Calculated properties

| Formula | Space group | Method | Result | expt. |
|---|---|---|---|---|
| 1T-platinum ditelluride | - | LDA | average volume per atom 24.1 Å3/atom | volume = 24.43 Å³/atom (diffraction) |
| InB5P6 | Amm2 | r2SCAN+D3(BJ) | electronic DOS in a window of about ±0.4 eV centered on the Fermi energy 0.090 states/eV per atom | - |